Simulation summary

PtAuSnGe7 in P1 was studied in PET-OMat-S (machine-learned potential), where its ΔEf equals -0.01 eV/atom. Si₂CGe in R3m, rhombohedral was studied in DFT-PBEsol, where its ΔEf equals 0.30 eV/atom. ordered Sn₀.₅Si₀.₅O₂ in P2₁, monoclinic was studied in LAK (remark: doubtful: it includes the strain energy of another functional's geometry), where its ΔEf equals -2.33 eV/atom. SnSiGeC₃ in Cm, monoclinic was studied in SevenNet-0 (machine-learned potential), where its ΔEf equals 0.40 eV/atom. Within PET-OMat-S (machine-learned potential), Ga₆N₅P in P3m1, trigonal is found to have a ΔEf of -0.37 eV/atom. MoSi2-type CuZr₂ was studied in DFT-PBEsol, where its ΔEf equals -0.14 eV/atom. When CuZr2 (I4/mmm) is measured, the formation enthalpy is -0.114 eV per atom (by calorimetry). Within DFT (LDA), the Ta-Nb-Al compound Ta₂NbAl₉ in C2/m, monoclinic is found to have a ΔEf of -0.37 eV/atom. Within DFT-r2SCAN, a sheet of ordered Sb₂Se₀.₅S₂.₅ (remark: doubtful: it includes the strain energy of another functional's geometry) is found to have a ΔEf of -0.25 eV/atom. Within PET-OMAD-S (machine-learned potential), the indium gallium sulfide InGaS₃ in C2/m, monoclinic is found to have a ΔEf of -0.63 eV/atom. L10 NiPt in P4/mmm, tetragonal was studied in DFT (LDA) (remark: doubtful: it includes the strain energy of another functional's geometry), where its ΔEf equals -0.03 eV/atom. When Pt0.5Ni0.5 (alloy, Fm-3m) is measured, the formation enthalpy is -9.264 kJ/mol (298 K, solid solution, from solid Pt and Ni). Within DFT-PBEsol, the iron cobalt oxide Fe₂CoO₃ in I4/mmm, tetragonal (remark: doubtful) is found to have a ΔEf of -0.80 eV/atom. Within DFT-r2SCAN, the titanium vanadium tungsten nitride Ti₂VW₃N₆ in Imm2, orthorhombic is found to have a ΔEf of -1.13 eV/atom.